Computed values

We ran GGA-PBEsol on SrPbTiSnO6 (#99) and found that its calculated electronic band gap is 1.73 eV.

When Ti3NbCo12 (#65) (biaxial ε_∥ = -1.5%, (010) plane) is calculated with PET-OMat-S (machine-learned potential), the strain energy E_s is 6.373 meV per atom and the half-trace of the in-plane stress tensor (compression negative) is -5.943 GPa.

We ran r²SCAN on L12 AgAu3 (#221) (biaxial ε_∥ = +1%, (001) plane) and found that its near-Fermi-level density of states (DOS, window half-width ≈ 0.2 eV) is 0.255 states/eV per atom, its mean carrier speed at the Fermi energy is 10.61 10⁵ m/s, its strain energy E_s is 1.008 meV per atom and its half-trace of the in-plane stress tensor (compression negative) is 0.945 GPa.

When demicheleite-(I) (bismuth sulfide iodide) is calculated with r2SCAN+D3(BJ) (remark: doubtful), the directionally averaged hole effective mass (harmonic mean) is 1.009 m_0.

When K2ClI (#166) is calculated with GGA-PBEsol, the minimum optical phonon frequency ω_min at the Γ point (imaginary modes negative) is 74.31 cm^-1.

When ScInN2 (#38) is calculated with PET-OMat-S (machine-learned potential), the bulk modulus B is 178 GPa.

We ran rSCAN on LaLi2 (#191) and found that its formation enthalpy is 0.10 eV per atom.

We ran PBE+D3(BJ) on Cu2Ga2Se3Te (#160) and found that its near-Fermi-level density of states (DOS, window half-width ≈ 0.2 eV) is 0.455 states/eV per atom.

When MgNd (#123) (biaxial ε_∥ = +1%, (001) plane) is calculated with r²SCAN, the magnetic moment is 0.00 Bohr magnetons per atom.

When trigonal tellurium is calculated with PET-OMat-S+D3(BJ) (machine-learned potential), the G_H is 13.47 GPa, the E_VRH is 35.74 GPa, the stiffness matrix element C11 is 45.22 GPa, the stiffness matrix element C12 is 20.41 GPa, the stiffness matrix element C13 is 36.82 GPa and the stiffness matrix element C33 is 55.78 GPa. In experiments on it, the shear modulus is 16.67 GPa (A8, approximate), the Young's modulus is 43 GPa (trigonal), the C11 is 33 GPa, the C12 is 8.6 GPa (trigonal, single crystal, constant electric field), the C13 is 25 GPa (trigonal, single crystal) and the C33 is 71.7 GPa (single crystal).

When RuCo2Ni2Si10 (R-3m) is calculated with SevenNet-0 (machine-learned potential), the bulk modulus B is 168 GPa.

When SiC (Imm2) is calculated with GFN1-xTB (tight binding) (remark: doubtful: it relaxed to a cell whose proportions differ from the given one's by over 8%), the atomic volume is 11.4 Å³ per atom. In experiments on SiC (R3m), the volume is 10.36 Å³/atom (diffraction).

When Pb2ZrNbO6 (#225) is calculated with MACE-MPA-0 (machine-learned potential) (remark: without LO-TO splitting), the maximum zone-center phonon frequency (no LO-TO splitting) is 672 cm^-1.

When SbAlNP (#160) (at the lattice parameters of GaAlNP) is calculated with GGA-PBEsol, the average nearest-neighbor distance is 2.116 Å and the average distance from the Sb site to the atoms in its nearest-neighbour shell is 2.235 Å.

When Se (P3121) (+2.4% biaxial strain in the (0001) plane) is calculated with PET-OMat-S+D3(BJ) (machine-learned potential), the minimum optical phonon frequency ω_min at the Γ point (imaginary modes negative) is 110.3 cm^-1.

When PbHg2SeTe2 (#44) is calculated with GGA-PBEsol, the CBM effective mass is 0.19 m_0.

When LiNbO2 (P63/mmc) is calculated with HSE06@PBE, the calculated electronic band gap is 2.41 eV.

We ran GGA-PBEsol on In2Al3NP4 (R3m) (at 4 GPa) and found that its atomic volume is 19.3 Å³ per atom.

When Ca2TiRuO6 (Fm-3m) is calculated with GGA-PBE, the Fermi-level density of states is 0.226 states/eV per atom, the spin polarisation in the vicinity of the Fermi level is -89.93 % and the maximum atom-resolved spin moment is 1.050 μB.

We ran HSE on InSbSe3 (Cm) (at 0.5 GPa) and found that its calculated minimum direct energy gap is 1.658 eV. Experimentally, InSbSe3 (Pnma) at ambient pressure has a band gap of 0.92 eV (optical measurement).

When NiCu (Cmmm) is calculated with MACE-MPA-0 (machine-learned potential), the energy per atom referenced to the P4/mmm structure is 23.53 meV per atom.

We ran SCAN on CsCl-type CoSi (Pm-3m) and found that its magnetic moment is 0.45 Bohr magnetons per atom.

We ran PET-OMat-S (machine-learned potential) on Ce3In (#221) and found that its formation enthalpy is -0.21 eV per atom.

When B2 WMo is calculated with LDA, the atomic volume is 15.2 Å³ per atom.